Calculated properties

According to r2SCAN meta-GGA, interstitial He in Al7O9N in No. 12 has a binding energy of one added He atom of -0.60 eV, a volume that one added He atom takes up of 1.1 Å³ and a change of the cell's net moment with one He atom added of 0.00 μB.

At the vdW-DF2 level, La2YAlBr3 in No. 123 shows a formation energy of -1.33 eV/atom.

According to HSE06 hybrid DFT, Na2Cd3SnO6 in No. 12 has a calculated band gap of 2.27 eV.

At the r2SCAN meta-GGA level, GeAs2O7 in No. 205 shows a density of 4.25 g/cm³, an energy above competing phases of 80 meV/atom and a cohesive energy of 4.24 eV/atom.

At the r2SCAN meta-GGA level, a (321)-oriented surface of dicobalt boride in No. 140 shows a surface energy of 2.79 J/m2.

According to a search for surface states (r2SCAN), SrSi4O9 in No. 188 (remark: a learned potential puts a cut that couldn't be used 0.57 J/m² lower) has a calculated reach of empty surface states into the gap of 0.44 eV, a calculated reach of filled surface states into the gap of 1.47 eV and a calculated part of the gap that surface states fill of 1.91 eV.

According to r2SCAN meta-GGA, a (20-21)-oriented surface of Zr2Nb2Mn3Fe3Si2 in No. 187 has a surface energy of 2.26 J/m2.

At the r2SCAN meta-GGA level, Ca2Ir2Sn in No. 15 shows a shear modulus of 39 GPa and a Young's modulus of 101 GPa.

At the r2SCAN meta-GGA level, a (11-20)-oriented surface of RhPd4In4Ga in No. 160 (remark: on (11−20), next to Rh) shows a barrier to splitting adsorbed H2 in r2SCAN of 0.05 eV and a transition-state energy for splitting H2 in r2SCAN of -0.03 eV.

As measured, Na2ZrSe3 (C2/m) has a volume of 23.81 Å³/atom (diffraction). At the HSE06 hybrid DFT level, Na2ZrSe3 in No. 12 shows a volume of 24.1 Å³/atom.

According to r2SCAN+rVV10, a neutral vacancy on the W sublattice in Sn2W8Se13S16 in No. 2 (W-rich conditions) has a formation energy of 6.66 eV.

At the r2SCAN+D4 level, the (20-1) surface of Bi2SeS2 in P21/m shows a surface energy of 0.31 J/m2.

According to r2SCAN meta-GGA, InGaS2 in No. 15 has a formation energy of -0.67 eV/atom.

At the the study of doping limits (r2SCAN, against HSE06's band edges) level, Zn2PtO4 in No. 11 shows a p-type doping limit above the valence-band top of 1.03 eV, a n-type doping limit below the conduction-band bottom of 1.31 eV and a lower doping limit of 1.03 eV.

According to r2SCAN+U+rVV10, ThTaMoO6 in No. 33 (gap: HSE06, wavelength: 589, thickness: 500) has a calculated Kane energy of the transition across the least direct gap of 0.10 eV.

According to r2SCAN+D4, tungsten monosulfide in No. 166 has a density of 10.24 g/cm³, an energy above competing phases of 323 meV/atom and a states at Fermi level of 0.39 per eV per atom.